compound & space group & case & expt. & functional & remark & compression modulus [GPa] \\
\hline
pyrite-type CdSe$_2$ & - & - & - & DFT-LDA & - & 64 \\
LaGaBi$_2$O$_6$ & #146 & - & - & MACE-MPA-0+D3(BJ) (machine-learned potential) & - & 107 \\
In$_4$NPSb$_2$ & #160 & - & - & PET-OMat-S (machine-learned potential) & - & 45 \\
InGa$_2$P$_3$ & #44 & under an applied pressure of 1 GPa & - & PET-MAD-S 1.6 (machine-learned potential) & - & 78 \\
HfCrW & #74 & - & - & SevenNet-0 (machine-learned potential) & - & 202 \\
ordered Ba$_{0.5}$Sr$_{0.5}$BiSb & #8 & - & - & PET-OMAD-S (machine-learned potential) & - & 30 \\
B$_2$Te$_5$ & #87 & - & - & DFT-LDA & - & 31 \\
MgSiN$_2$ & #160 & using the MgGeN$_2$ cell parameters & unstrained MgSiN2 (Pna21): bulk modulus = 184 GPa (powder) & MACE-MPA-0 (machine-learned potential) & - & 85 \\
rhombohedral KNbO$_3$ & - & - & KNbO3 (Amm2): bulk modulus = 142 GPa (high-pressure X-ray diffraction) & DFT-LDA & - & 171 \\
NbN & #109 & - & NbN (hexagonal epsilon-NbN, P63/mmc): bulk modulus = 373.3 GPa (ceramic, 300 K, ultrasonic interferometry) & CHGNet 0.3.0 (machine-learned potential) & - & 442 \\
TiMo2SnSe8 & C2/m & - & - & GFN1-xTB (tight binding) & doubtful: it relaxed to a cell whose proportions differ from the given one's by over 8% & 31 \\
W$_3$Ti$_2$ & #12 & - & - & EAM (force field) & - & 190 \\
AgCu2N & P4/mmm & - & - & DFT (PBEsol) & - & 115 \\
PbAs$_2$O$_6$ & #162 & - & - & MACE-MPA-0 (machine-learned potential) & - & 104 \\
Co & Fm-3m & - & bulk modulus = 182 GPa (300 K) & DFT (PBE) & - & 214 \\
ordered Hg$_{0.5}$Zn$_{0.5}$S & #156 & - & - & PET-OMat-S+D3(BJ) (machine-learned potential) & - & 62 \\